- PZT 50/50 (Pb₂ZrTiO₆) [R3m]: DFT-PBE lowest ω_opt(Γ) (< 0 if imaginary) -45.70 1/cm, mean high-frequency relative permittivity 6.683, directionally averaged long-wavelength refractive index 2.585, ne − no -0.115 [experiment: PbZr0.5Ti0.5O3 (alloy, P4mm): refractive index 2.54 (film, ellipsometry at 633 nm); PbZr0.5Ti0.5O3 (perovskite, P4mm): electronic permittivity 5.64 (film, spectroscopic ellipsometry)]
- ZrWTi2C4 [R-3m], +3% biaxial strain in the (0001) plane: DFT-PBEsol unit-cell parameter a 3.203 angstrom, lattice constant c 29.95 angstrom, density ρ 7.839 g/cm³, mean distance to the closest neighbouring atom 2.218 angstrom, minimum distance from Ti to its nearest neighbors 2.208 angstrom, distance from Ti to its farthest first-shell neighbor 2.214 angstrom
- nickel monoaluminide (NiAl) [R3̄m]: DFT-r2SCAN average volume per atom 12 A^3/atom [experiment: NiAl (Pm-3m): volume 11.96 Å³/atom (diffraction)]
- TiMoN₂ [P3̄m1], ordered P3̄m1 structure with 25% unlike-atom pairs: DFT-PBE electronic DOS in a window of about ±0.4 eV centered on the Fermi energy 0.363 states/eV per atom, energy difference ΔE with respect to the Cc ordered configuration 2.351 meV atom⁻¹
- Ba₂PbSn₃O₉ [P4/mmm]: DFT-PBE shear modulus (VRH average) 84.51 GPa, Young's modulus (Voigt–Reuss–Hill average) 210.5 GPa, c11 250.9 GPa, c12 81.93 GPa, c13 79.86 GPa
- InB₄Sb₅ [R3m]: DFT (LDA) average volume per atom 20 A^3/atom
- α-germanium monotelluride [R3m], ε_biax = +3% in the (0001) plane, all other strains zero: MACE-MPA-0 (machine-learned potential) (remark: without LO-TO splitting) maximum zone-center phonon frequency (no LO-TO splitting) 144 1/cm [experiment: unstrained GeTe (rhombohedral, R3m): highest zone-centre phonon 140 cm⁻¹ (A1 mode, Raman)]
- YBi [Fm-3m], on the lattice of YSb: DFT-PBEsol mean distance to the closest neighbouring atom 3.059 angstrom, ⟨d⟩ from the Bi site to its 6 NNs 3.059 angstrom